Simulation summary

In the lab, PtTi3 (Pm-3n) shows a volume of 15.91 Å³/atom (diffraction). Within PBEsol, Cr3Si-type PtTi₃ is found to have a volume of 15.5 Å³/atom.
Within PBEsol, SrK₂SiO₄ [I4̄2m] (remark: doubtful) is found to have a hole mass (harmonic mean over directions) of 2.595 m_e.
Within PBEsol, Fe₂Ir₂CaSrGe₄ [C222] is found to have a volume of 17.4 Å³/atom.
Within HSE06, lanthanum iron manganese silicide (LaFeMnSi₂) [I4̄m2] is found to have a density of states within about 0.2 eV of the Fermi level of 0.314 states/eV per atom, a spin polarisation near the Fermi level of -41.04 % and a largest spin moment on one atom of 4.071 μB.